First-principles data

With DFT (PBEsol), we obtain for Cd4S2SeTe (Cm, monoclinic) a volume of 27.7 Å³ per atom.

Calculations on MgLi2SnTe4 (I-4) (at 3 GPa) with PET-OMAD-S (machine-learned potential) yield a volume of 29.2 Å³ per atom.

With r2SCAN meta-GGA, we obtain for SnGePb (P3m1) a volume of 32.9 Å³ per atom.

Calculations on BaO6Se2Sr (R-3, rhombohedral) with HSE06 hybrid DFT yield a volume of 18.1 Å³ per atom.

With DFT (PBEsol), we obtain for Cd2HfO4 (Cmmm) a volume of 13.6 Å³ per atom.

Calculations on Au2SrZn2 (Fmmm, orthorhombic) with r2SCAN meta-GGA yield a volume of 21.3 Å³ per atom.

Calculations on LaMo2N6Y (Pm, monoclinic) (ε_[001] = +2.4%, uniaxial) with r2SCAN meta-GGA yield a volume of 16.3 Å³ per atom.

Calculations on BGaLi2S4 (I-4, tetragonal) with r2SCAN meta-GGA yield a volume of 17.4 Å³ per atom.

With rVV10, we obtain for As2Se3 (C2/m, monoclinic) (ε_[010] = -0.5%, uniaxial) a volume of 25.0 Å³ per atom. Experimentally, unstrained As2Se3 (C2/m) has a volume of 23.13 Å³/atom (diffraction).

Calculations on Cd4S6SeZn3 (R3m, rhombohedral) ((0001) in-plane biaxial strain of -0.5%) with DFT (PBEsol) yield a volume of 22.6 Å³ per atom.

With HSE06 hybrid DFT, we obtain for Cs2AgBiBr6 (Fm-3m) (+1.5% biaxial strain in the (001) plane) a volume of 37.8 Å³ per atom.

With r2SCAN0, we obtain for CdTe (Cm, monoclinic) a volume of 34.8 Å³ per atom. Experiment gives CdTe (F-43m) a volume of 34.01 Å³/atom (diffraction).

Calculations on La2RuCu3 (R-3m) with SCAN yield a volume of 17.9 Å³ per atom.

Calculations on CaIr2SiGe (I4mm) (+2% biaxial strain in the (100) plane) with WC yield a volume of 17.6 Å³ per atom.

Calculations on AgNb6Pt (Pm-3, cubic) with DFT (PBEsol) yield a volume of 17.1 Å³ per atom.

Calculations on Ru2Si2SrY (P4mm, tetragonal) with PET-OMat-S (machine-learned potential) yield a volume of 21.7 Å³ per atom.